First-principles data

With evGW0@r2SCAN, we obtain for ordered Mg₀.₈Zn₀.₂S in R3m, rhombohedral (+1.5% uniaxial strain along [11-20]) a calculated band-gap energy of 4.6 eV.

Calculations on La₈As₂Te₄SeS in C2/m, monoclinic with r²SCAN yield a bulk elastic modulus of 64 GPa.

With SCAN, we obtain for MnGe₂O₅ in P-1, triclinic (remark: not the ground state) a largest local spin magnetic moment μ_spin of 4.563 Bohr magnetons.

With r2SCAN+D3(BJ), we obtain for C₈H₆N₂S₆ in P2₁/c, monoclinic (remark: doubtful: two programs disagree under rVV10) an a-axis lattice constant of 4.028 Å. Experimentally, it has a = 4.046, b = 9.986, c = 14.858 Å (single crystal, 150 K, single-crystal X-ray diffraction, on the paper's own axes).

Calculations on wurtz-stannite AgCd₂GaS₄ (-1.5% biaxial strain in the (001) plane) with PBEsol+D3(BJ) yield an electron band mass of 0.13 m₀.

Calculations on Pb₅Ge₄Si₇ in Pm, monoclinic (+1.8% shear strain between [010] and [001]) with HSE yield a calculated band-gap energy of 0.0 eV.

Calculations on W₃TaB₄ in Amm2, orthorhombic (+3% biaxial strain in the (100) plane) with BEEF-vdW yield an electronic density of states near the Fermi level (within about 0.2 eV) of 0.357 states/eV per atom.

With HSE, we obtain for ZrTaNb6 in Amm2 (+3.6% shear strain between [001] and [010]) a calculated band-gap energy of 0.0 eV.

Calculations on aluminium antimonide (AlSb) in Pa-3, cubic with PET-OMat-S (machine-learned potential) yield a volume of 27 A^3/atom. Experiment gives AlSb (F-43m) a volume of 28.86 Å³/atom (diffraction).

With GGA-PBEsol, we obtain for Fe5CoPt4 in Cmmm a theoretical density of 14.41 g/cm^3, a nearest-neighbor distance averaged over all atoms of 2.579 Å, an a-axis lattice constant of 3.763 Å, a lattice parameter b of 18.63 Å, a cell parameter along the c axis of 3.677 Å and a mean Pt-site bond distance (CN = 12) of 2.645 Å.

With GGA-PBEsol, we obtain for AuMnZrS₄ in Imma, orthorhombic an E_f of -0.8 eV per atom.

With WC, we obtain for Mg₂PbSnSe₄ in Pmm2, orthorhombic an E_f of -0.9 eV per atom.

With HSE, we obtain for Sr3NiN2O in P4/mmm (remark: not the ground state) a largest local spin magnetic moment μ_spin of 1.212 Bohr magnetons.

With PET-OMat-S (machine-learned potential), we obtain for FeCo₃Si₂ in C2/m, monoclinic (C2/m order with 47% unlike pairs) (remark: doubtful) a volume of 11 A^3/atom.

With r²SCAN, we obtain for barium monoaluminate (BaAl₂O₄) in P6₃22, hexagonal (+2.4% uniaxial strain along [0001], other dimensions held) an electron band mass of 0.45 m₀.

Calculations on Cr₃B₄ in Immm, orthorhombic (at 4 GPa) with r²SCAN yield an electronic density of states near the Fermi level (within about 0.2 eV) of 0.590 states/eV per atom.